Computed values

Ca6Si6O19H2 xonotlite (P-1) | r2SCAN meta-GGA | bulk modulus: 78 GPa
SnTe5 (P2/m) | r2SCAN+rVV10 | bulk modulus: 39 GPa
Mg2TeSe (R3m) | r2SCAN meta-GGA | bulk modulus: 42 GPa
yttrium oxytungstate (Y2WO6) (P42/mnm) | r2SCAN meta-GGA | bulk modulus: 176 GPa
VO2(B) (C2/m) | r2SCAN meta-GGA | bulk modulus: 172 GPa; vs expt.: VO2 (C2/m): bulk modulus 129.1 GPa (nanostructure, X-ray diffraction in a diamond anvil cell)
Ni4Ag3LaO12 (Im-3) | r2SCAN meta-GGA | bulk modulus: 205 GPa
Rb4H4Te2O10·10H2O (P-1) | r2SCAN+rVV10 | bulk modulus: 32 GPa
Zr3IrN (Cmcm) | r2SCAN meta-GGA | bulk modulus: 184 GPa
half-Heusler NiMgSb (F-43m) | r2SCAN meta-GGA | bulk modulus: 93 GPa
LiGeBO4 (I-4) | r2SCAN meta-GGA | bulk modulus: 98 GPa
bismuth tantalate (BiTaO4) (Pnna) | r2SCAN meta-GGA | bulk modulus: 105 GPa
ZnLiKS2 (I-4m2) | r2SCAN meta-GGA | bulk modulus: 34 GPa
Rh4YSr (F-43m) | r2SCAN meta-GGA | bulk modulus: 142 GPa
Ga2AgLiSe4 (I-4) | r2SCAN+rVV10 | bulk modulus: 50 GPa
AuK2P (Cmcm) | r2SCAN+rVV10 | bulk modulus: 28 GPa
Sn2MgO5 (Cmcm) | r2SCAN meta-GGA | bulk modulus: 153 GPa
LiZn2InSe4 (I-42m) | r2SCAN+rVV10 | bulk modulus: 51 GPa
sodium hexafluorostannate (Na2SnF6) (P42/mnm) | r2SCAN meta-GGA | bulk modulus: 41 GPa
Nb2Gd4Na2K2O13 (C2/c) | r2SCAN meta-GGA | bulk modulus: 93 GPa
CrBa3O5 (I4/mcm) | r2SCAN+U | bulk modulus: 78 GPa
Ta2FeS6 (P-31m) | r2SCAN meta-GGA | bulk modulus: 73 GPa
GaTi4C2 (R-3m) | r2SCAN meta-GGA | bulk modulus: 146 GPa
Y2GeP (Cmcm) | r2SCAN meta-GGA | bulk modulus: 86 GPa
Sc5Ru3 (P63/mcm) | GGA-PBEsol | bulk modulus: 107 GPa